Calculations on Li substituting for Na in GaNaS2 in I-42d (1 in 8) with HSE06@PBE yield a calculated widest gap near the Fermi level of 3.672 eV and a calculated gap between filled and empty levels of 3.672 eV.

Calculations on the (11-20) facet of ordered Si0.5Ge0.25Sn0.25 in R3m (4.1 Å film, hydrogen-capped) with revPBE yield an electron affinity of 2.8 eV.

With r²SCAN, we obtain for the (101) facet of bismuth oxysulfide in I4/mmm (11.1 Å film) an ionization energy of 5.0 eV.

Calculations on K substituting for Ba (9-fold site) in Ba4O10PtTi2 in Cmce (1 in 8) with GGA-PBEsol yield a substitution energy of 3.6 eV.

With GGA-PBE, we obtain for the (111) facet of CaF2-type nickel disilicide (12.6 Å film) a mean distance to the nearest neighbour of 2.336 Å, a distance between the film's outermost nuclei of 10.77 Å and a shortest distance between two atoms of 2.317 Å.

With GGA-PBEsol, we obtain for the (110) facet of sphalerite (zinc sulfide) (3.8 Å film) an electron affinity of 3.3 eV. As measured, it has an electron affinity of 3.8 eV ((110) face, photoemission ionisation energy minus band gap).

With GGA-PBEsol, we obtain for ordered Mg0.75Zn0.25F2 in Immm a static permittivity of 6.

Calculations on HfGe5N4O6 in Cm with MACE-MPA-0+D3(BJ) (machine-learned potential) yield an elastic Debye temperature of 489.5 K.